Calculations on ordered Cd0.75Hg0.25Se0.5S0.25Te0.25 (Cm, No. 8) with PBEsol yield a volume of 28.8 Å³ per atom.
With HSEsol+SOC, we obtain for ordered Mg0.5Zn0.5Te (I-42d, No. 122) a volume of 30.5 Å³ per atom.
With PET-OMat-S (machine-learned potential), we obtain for IrGe2 (Pnnm) a volume of 17.6 Å³ per atom.
Calculations on BaAu2Si (Pmmn) with SevenNet-l3i5 (machine-learned potential) yield a volume of 25.9 Å³ per atom.
With r2SCAN, we obtain for ordered Ba0.5Ca0.5Y2O4 (F-43m, No. 216) a volume of 16.7 Å³ per atom.
With HSE06, we obtain for In2SSe2 (Cm) a volume of 29.5 Å³ per atom.
Calculations on Al3PtLa2CaGe2 (Amm2, No. 38) with AM05 yield a volume of 21.2 Å³ per atom.
With PET-MAD-S 1.6+D3(BJ) (machine-learned potential), we obtain for ordered Cs2Si0.5Ge0.5S3 (Cm, No. 8) (2 GPa) a volume of 30.3 Å³ per atom.
Calculations on PdWTi2 (P4/mmm, No. 123) with MACE-MPA-0 (machine-learned potential) yield a volume of 15.9 Å³ per atom.
With LDA, we obtain for 2H-WSe2 (P63/mmc) (-1% uniaxial strain along [0001]) a volume of 19.3 Å³ per atom. Experiment gives unstrained WSe2 (P63/mmc) a volume of 20.15 Å³/atom (diffraction).
With MACE-MPA-0 (machine-learned potential), we obtain for ordered Mg0.5Cd0.5Se (R3m, No. 160) a volume of 28.6 Å³ per atom.
With PBEsol, we obtain for Hg2MgSSe2 (P3m1) a volume of 26.7 Å³ per atom.
With PBEsol, we obtain for HfTiNbGe (P4mm) a volume of 17.2 Å³ per atom.
With Stillinger-Weber (force field), we obtain for Hg3Se2Te (Pmm2, No. 25) a volume of 29.9 Å³ per atom.
With MACE-MPA-0 (machine-learned potential), we obtain for Ba2SrSnO (P4/mmm) a volume of 31.6 Å³ per atom.
Calculations on CuAg3La2 (Cm, No. 8) with r2SCAN+SOC yield a volume of 23.3 Å³ per atom.